Q: What does HSE06@PBE give for GaB5N3As3 in No. 187?
A: The calculated direct band gap is 0.715 eV.

Task: estimate the DFT-PBEsol result for LaYAl2O6 in No. 123 (at 5 GPa).
Answer: calculated direct band gap 3.363 eV

Q: What does PW91 give for HfTi2ZrO8 in No. 25?
A: The calculated direct band gap is 2.255 eV.

Experimentally, InS (Pnnm) has a smallest direct gap of 2.58 eV (orthorhombic, single crystal, 10 K, optical absorption).
Task: estimate the DFT (LDA) result for orthorhombic InS in Pnnm (started as Pnnm).
Answer: calculated direct band gap 1.351 eV

Measurements on unstrained RbCl (Fm-3m) find a band gap of 8.3 eV.
Task: estimate the GW (G0W0@PBE) result for RbCl in Fm-3m (on the lattice of RbBr).
Answer: calculated direct band gap 7.523 eV

Task: estimate the HSE06@PBE result for Li2SbNbO6 in No. 148 (uniaxial [0001] strain of +1.5%, laterally clamped).
Answer: calculated direct band gap 5.122 eV

Q: What does DFT-r2SCAN give for PbSi7C8 in No. 156 (uniaxially strained by +1.5% along [0001])?
A: The calculated direct band gap is 0.855 eV.

Task: estimate the PBE+D3(BJ) result for Al4Se3S in No. 156 (+0.8% biaxial strain parallel to (0001)).
Answer: calculated direct band gap 2.032 eV

Task: estimate the PBE0@PBE result for MgPbO2 in No. 99.
Answer: calculated direct band gap 3.980 eV

When unstrained In2Ge2O7 (C2/m) is measured, the band gap is 4.43 eV.
Task: estimate the HSE06@PBE result for thortveitite-type In2Ge2O7 in C2/m (-1.5% uniaxial strain along [001]).
Answer: calculated direct band gap 3.777 eV

In the lab, SiC (cubic, F-43m) shows a smallest direct gap of 6.0 eV (300 K).
Q: What does mBJ give for 27R-carborundum?
A: The calculated direct band gap is 4.176 eV.

Q: What does SCAN give for CuSe2NbO7 in No. 63?
A: The calculated direct band gap is 0.329 eV.

Task: estimate the DFT-PBEsol result for MgZnSiGeO6 in No. 146.
Answer: calculated direct band gap 3.408 eV

Q: What does DFT (LDA) give for MgAg2SiTe4 in No. 82?
A: The calculated direct band gap is 0.723 eV.

In the lab, WMoS2Se2 (alloy, P63/mmc) shows an optical gap of 1.74 eV (nanostructure, UV-Vis absorbance).
Task: estimate the GFN1-xTB (tight binding) result for WMoS2Se2 in No. 187 (+0.5% biaxial strain parallel to (0001)).
Answer: calculated direct band gap 1.345 eV

Task: estimate the PW91 result for CdAs in No. 61 (+0.8% biaxial strain parallel to (001)) (remark: doubtful: the gap is so narrow that the bands may be crossed or inverted).
Answer: calculated direct band gap 0.445 eV